Computed values

Task: estimate the DFT (PBE) result for rutile HfO$_{2}$ (+2% biaxial strain in (001), no Poisson relaxation) (remark: without LO-TO splitting).
Answer: maximum zone-center phonon frequency (no LO-TO splitting) 730 cm^-1
When unstrained HfO2 (P21/c) is measured, the highest zone-centre phonon is 773 cm⁻¹ (Raman scattering).

Task: estimate the GFN1-xTB (tight binding) result for 3R-MoS2 (space group R3m) (at 1 GPa) (remark: doubtful: it relaxed to a cell whose proportions differ from the given one's by over 8%; without LO-TO splitting).
Answer: maximum zone-center phonon frequency (no LO-TO splitting) 407 cm^-1
In experiments on MoS2 (P63/mmc) at ambient pressure, the highest zone-centre phonon is 470 cm⁻¹ (300 K, infrared reflectivity).

Task: estimate the DFT (PBEsol) result for 4H-Ge (+3% biaxial strain in (10$\bar{1}$0), no Poisson relaxation) (remark: doubtful: the k-mesh, or the interpolation on it, may be too coarse; without LO-TO splitting).
Answer: maximum zone-center phonon frequency (no LO-TO splitting) 272 cm^-1
When unstrained Ge (diamond cubic, Fd-3m) is measured, the highest zone-centre phonon is 300.5 cm⁻¹ (300 K, micro-Raman spectroscopy).

Task: estimate the DFT (PBE) result for wurtzite BAs (-2% equibiaxial strain in (0001)) (remark: without LO-TO splitting).
Answer: maximum zone-center phonon frequency (no LO-TO splitting) 711 cm^-1
Measurements on unstrained BAs (zinc blende, F-43m) find a highest zone-centre phonon of 697.7 cm⁻¹ (single crystal, Raman spectroscopy).

Task: estimate the r2SCAN meta-GGA result for PdPt$_{2}$Fe (space group P4/mmm, no. 123) (in the FePt$_{2}$Ni lattice) (remark: without LO-TO splitting).
Answer: maximum zone-center phonon frequency (no LO-TO splitting) 264 cm^-1

Q: What does DFT (PBEsol) give for LuYO$_{3}$ (space group P3m1, no. 156) (remark: without LO-TO splitting)?
A: The maximum zone-center phonon frequency (no LO-TO splitting) is 524 cm^-1.

Task: estimate the PET-OMat-S (machine-learned potential) result for CdHgBe2Te4 (space group P3m1) (remark: without LO-TO splitting).
Answer: maximum zone-center phonon frequency (no LO-TO splitting) 469 cm^-1

Task: estimate the DFT (PBE) result for Co$_{3}$IrSi$_{4}$ (space group R3, no. 146) (remark: without LO-TO splitting).
Answer: maximum zone-center phonon frequency (no LO-TO splitting) 421 cm^-1